First-principles data

According to PBEsol, HfPbS$_3$ in Pm$\bar{3}$m has a calculated energy gap of 0.60 eV. According to GFN1-xTB (tight binding), 2H-niobium disulphide (under uniaxial strain of -1% in the [11$\bar{2}$0] direction) has a calculated energy gap of 0.00 eV. Measurements on unstrained NbS2 (P63/mmc) find a band gap of 0 eV (a metal, no gap). According to r2SCAN, strontium titanium oxide (SrTiO$_3$) in Imma has a calculated energy gap of 2.31 eV. Experiment gives SrTiO3 (cubic perovskite, Pm-3m) a band gap of 3.2 eV. At the HSE06 level, Cu3Au-type Ir$_3$Ti shows a calculated energy gap of 0.00 eV.